Calculated properties

monoclinic Mg2Sb2Se3SI2 (Cm, #8)
functional: DFT (r2SCAN)
formation energy: -0.88 eV per atom

trigonal LaCsTe2O8 (P-3m1, #164)
functional: DFT (r2SCAN)
mean electron effective mass: 0.73 electron masses

NiCuAs2 (P-3m1)
functional: PBEsol+DMFT
largest lasting moment of a d shell in the paramagnet: 0.040 μB
largest instantaneous moment of a d shell: 1.002 μB
mass enhancement of the quasiparticles: 1.080

1T-PtSe2 (P-3m1, #164)
functional: SCAN+rVV10
volume: 21.4 Å³ per atom
lab value: volume 20.18 Å³/atom (diffraction)

rhombohedral Ti2MgC (R3m, #160)
functional: HSEsol
density of states within about 0.2 eV of the Fermi level: 0.451 states/eV per atom
mean Fermi velocity: 4.111 10⁵ m/s

triclinic InNa3I2Cl4 (P-1, #2), +3% (001) biaxial strain
functional: DFT (r2SCAN)
calculated band gap: 2.48 eV

monoclinic Ti3ZrHf2N6 (C2/m, #12), at a pressure of 6 GPa
functional: r2SCAN+rVV10
density of states within about 0.4 eV of the Fermi level: 0.370 states/eV per atom

triclinic VNbCoO6 (P1, #1)
functional: hybrid DFT (HSE06)
formation energy: -2.33 eV per atom

trigonal S (P3_221, #154), +0.75% [0001] uniaxial strain
functional: DSH
calculated smallest direct gap: 4.275 eV

monoclinic InSc3Sr2O8 (Cm, #8), +2.25% (100) biaxial strain
functional: SevenNet-0 (machine-learned potential)
lowest optical phonon at the zone centre (negative if imaginary): 73.95 cm⁻¹

orthorhombic V2TiC (Cmcm, #63)
functional: DFT (LDA)
remark: doubtful: it includes the strain energy of another functional's geometry
formation energy: -0.45 eV per atom

rhombohedral RbBrF2 (R-3m, #166)
functional: PBEsol+D3(BJ)
formation energy: -1.92 eV per atom

trigonal Na2K3RbAs2 (P3m1, #156), -3% [11-20] uniaxial strain
functional: N12-SX
volume: 32.1 Å³ per atom

cubic VScBa2O6 (Fm-3m, #225)
functional: PET-OMAD-S (machine-learned potential)
shear modulus (Hill average): 97.44 GPa
Young's modulus (Hill average): 242.2 GPa
elastic constant C11: 278.7 GPa
elastic constant C12: 96.11 GPa
elastic constant C44: 101.8 GPa
Poisson's ratio (Hill average): 0.243

rhombohedral Ga3In4Sb2As5 (R3m, #160)
functional: hybrid DFT (HSE06)
calculated smallest direct gap: 0.153 eV

orthorhombic MgAs2 (Pna2_1, #33)
functional: DFT (LDA)
hole mass (harmonic mean over directions): 0.792 m_e

tetragonal Sn2HgZnAs4 (I-4, #82)
functional: DFT (PBEsol)
shear modulus (Hill average): 27.48 GPa
Young's modulus (Hill average): 71.19 GPa
highest zone-centre vibration of the computed cell: 228.7 cm⁻¹
energy of mixing from HgSnAs2 and ZnSnAs2 in the I-42d structure: 4.888 meV/atom
Poisson's ratio (Hill average): 0.295
longitudinal speed of sound in a polycrystal: 3.881 km/s

MgRuNiAl (F-43m)
functional: LAK
volume: 13.5 Å³ per atom

tetragonal IrSr2H5 (I4mm, #107), +1.2% [001] uniaxial strain
functional: DFT (LDA)
lowest optical phonon at the zone centre (negative if imaginary): 114.3 cm⁻¹

Cs6B2AsP3 (P1)
functional: revM06
calculated band gap: 3.20 eV

rhombohedral In5N4P (R3m, #160), -2.25% [0001] uniaxial strain, lateral dimensions fixed
functional: r2SCAN+D4
density of states within about 0.2 eV of the Fermi level: 0.065 states/eV per atom
energy relative to the unstrained cell: 6.172 meV/atom
uniaxial stress, positive in tension: -5.107 GPa

orthorhombic IrNiRu2Sr2As4 (C222, #21), -3.6% (010) biaxial strain
functional: PET-OMat-S (machine-learned potential)
remark: without LO-TO splitting
highest zone-center phonon frequency: 288 cm⁻¹

orthorhombic PdNi2S4 (Cmmm, #65), at a pressure of 12 GPa
functional: PET-MAD-S 1.6 (machine-learned potential)
volume: 14.0 Å³ per atom

orthorhombic Ni2Pt3Co3 (Fmmm, #69)
functional: DFT (PBEsol)
bulk modulus: 246 GPa

ScHf4Ti (Amm2)
functional: hybrid DFT (HSE06)
calculated band gap: 0.00 eV

ScHfAg4 (P4/mmm)
functional: DFT (PBEsol)
elastic constant C33: 206.9 GPa
elastic constant C44: 63.03 GPa
Drude plasma energy (mean over directions): 3.257 eV
Drude plasma energy (in the basal plane): 3.761 eV
resistivity times mean free path, ρλ (mean over directions): 19.68 10⁻¹⁶ Ω m²
resistivity times mean free path, ρλ (in the basal plane): 14.33 10⁻¹⁶ Ω m²

gamma-TeO2, -2.4% [100] uniaxial strain
functional: r2SCAN+rVV10
volume: 14.9 Å³ per atom
lab value: unstrained TeO2 (P212121): volume 15.23 Å³/atom (diffraction)

hexagonal InScS2 (P6_3/mmc, #194), (0001) biaxial strain, ε_∥ = -4.5%, ε_⊥ = 0
functional: DFT (r2SCAN)
remark: without LO-TO splitting
highest zone-center phonon frequency: 403 cm⁻¹

tetragonal NiMoTiHf (P4mm, #99)
functional: DFT (r2SCAN)
remark: doubtful
mean Fermi velocity: 3.357 10⁵ m/s

monoclinic V2Ti2N3 (C2/m, #12)
functional: WC
remark: doubtful: it includes the strain energy of another functional's geometry
formation energy: -1.54 eV per atom

WPt3Zn2 (P4/mmm)
functional: hybrid DFT (HSE06)
bulk modulus: 207 GPa

Ru (Fm-3m)
functional: PBEsol+DMFT
largest lasting moment of a d shell in the paramagnet: 0.143 μB
largest instantaneous moment of a d shell: 1.597 μB
mass enhancement of the quasiparticles: 1.223